Calculated properties

orthorhombic lead(II) oxide, uniaxially strained by -0.8% along [001] | rev-vdW-DF2 | atomic volume: 19.6 Å3/atom; vs observed: unstrained PbO (Pbcm): volume = 19.30 Å³/atom (diffraction)
La$_2$NiLiSn$_4$ in Amm2, at the lattice parameters of La$_2$NiLiGe$_4$ | r2SCAN | mean nearest-neighbour distance: 2.574 Å | average first-shell bond length around the Sn site: 2.499 Å
CaRuO$_4$ in I4$_1$/amd, ε$_{biax}$ = -3% in the (001) plane, all other strains zero | HSE06 | calculated minimum direct band gap: 2.518 eV | maximum spin magnetic moment on a single atom: 0.785 μB
HfCuSiP in P4/nmm | MACE-MPA-0 (machine-learned potential) (remark: without LO-TO splitting) | highest Γ-point phonon frequency: 295 cm⁻¹
InGa$_2$AlSb$_4$ in I$\bar{4}$ | N12-SX | calculated minimum direct band gap: 1.023 eV | harmonic mean of the directional hole effective masses: 0.115 m_0
Ba2Mg2As2O in I4/mmm | PBEsol (remark: doubtful: the gap is so narrow that the bands may be inverted) | harmonic mean of the directional hole effective masses: 0.363 m_0
PtNiCu$_3$Al$_5$ in P4mm | r2SCAN | stiffness matrix element C33: 189.8 GPa | stiffness matrix element C44: 111.3 GPa | Poisson's ratio (Hill): 0.330 | longitudinal sound velocity v$_l$ (polycrystalline): 5.607 km s⁻¹ | S-wave velocity of the polycrystalline material: 2.825 km s⁻¹ | elastic Debye temperature θ$_D$: 401.5 K
Cs$_2$HfO$_3$ in P2$_1$/c | MACE-MPA-0 (machine-learned potential) | formation energy: -2.56 eV/atom
KBaMo$_6$Se$_6$ in P$\bar{6}$, at the lattice parameters of KBaMo$_6$Te$_6$ | r2SCAN | near-Fermi-level density of states (DOS, window half-width ≈ 0.4 eV): 0.310 states/eV per atom
Mn2InAl in P4/mmm | HSE06 (remark: doubtful: the cells may differ in a second way, such as a distortion that only some of them made, so their differences needn't come from the stated change) | maximum spin magnetic moment on a single atom: 3.691 μB
W$_2$Sn$_3$Se$_{10}$ in C2/m | rev-vdW-DF2 | formation energy: -0.28 eV/atom
Ta3CrW2C3 in P3m1 | HSE06 | near-Fermi-level density of states (DOS, window half-width ≈ 0.2 eV): 0.274 states/eV per atom
Ba$_2$HfSTe$_2$Se in Immm, +0.8% (010) biaxial strain | r2SCAN | calculated minimum direct band gap: 0.582 eV
Pd$_3$Fe$_7$ in C2/m, NSP calculation | PBEsol | near-Fermi-level density of states (DOS, window half-width ≈ 0.4 eV): 1.853 states/eV per atom | E − E$_{FM}$ (reference started ferromagnetic): 261.7 meV per Fe atom
Mn$_2$STe in I$\bar{4}$2d | r2SCAN (remark: not the ground state) | Voigt–Reuss–Hill shear modulus: 14.90 GPa | aggregate Young's modulus Y (VRH): 40.88 GPa | stiffness matrix element C11: 64.22 GPa | stiffness matrix element C12: 46.97 GPa | stiffness matrix element C13: 47.44 GPa | stiffness matrix element C33: 65.41 GPa
Tl$_3$AsS$_3$ in R3m, ε$_{biax}$ = +1.6% in the (0001) plane, all other strains zero | HSE06@PBE | calculated minimum direct band gap: 1.432 eV
Hf$_3$Nb$_2$N$_5$ in C2/m | PBEsol | formation energy: -1.70 eV/atom
Te$_7$O$_6$F$_{30}$ in R$\bar{3}$ | HSE06 | calculated minimum direct band gap: 4.777 eV
CuAgGa2Se4 in P1 | r2SCAN0 (remark: doubtful: it includes the strain energy of another functional's geometry) | total energy with respect to the I$\bar{4}$-ordered phase: 69.00 meV per atom
CaMgCo4 in F-43m, +1.5% uniaxial strain along [001] | LDA | magnetization M: 0.79 μ_B/atom
VCr$_2$InB$_4$ in Pmmm | SevenNet-l3i5 (machine-learned potential) | K$_0$: 166 GPa
W2Mo2S2Te5Se in Cm, +1.5% biaxial strain in the (001) plane | GLLB-SC | calculated energy gap: 1.14 eV
InGa$_3$AsSb$_3$ in Pmm2 | mTASK | calculated energy gap: 0.40 eV
gold(III) bromide in P2$_1$/c | r2SCAN+D3(BJ) (remark: doubtful: it includes the strain energy of another functional's geometry) | formation energy: -0.36 eV/atom; vs observed: formation enthalpy = -53.26 kJ/mol, or -0.138 eV/atom (298 K)
NdOBiS$_2$ in P4/nmm | MVS | magnetization M: 0.60 μ_B/atom
CH$_6$BF$_4$N$_3$ in R3m, at 2 GPa | r2SCAN | calculated minimum direct band gap: 6.309 eV; vs observed: CH6BF4N3 (R3m) at ambient pressure: optical gap = 6.42 eV (UV transmission cut-off edge)
BaAu$_5$ in P6/mmm | PET-OMat-S (machine-learned potential) | formation energy: -0.46 eV/atom
Zr$_8$OsRu in P$\bar{1}$, uniaxially strained by +1.6% along [001] | PBEsol | calculated energy gap: 0.00 eV
Ti$_6$IrPd in Pm$\bar{3}$ | r2SCAN | near-Fermi-level density of states (DOS, window half-width ≈ 0.2 eV): 1.341 states/eV per atom
AuSi$_4$Sb$_2$ in C2/m, -1% (001) biaxial strain | HISS | calculated energy gap: 0.00 eV
SrCaPb in Pnma, applied [010]–[001] shear of +3.6% | HSE06 | calculated energy gap: 0.67 eV
Ga4AlAsSb4 in Imm2 | PBEsol | formation energy: -0.14 eV/atom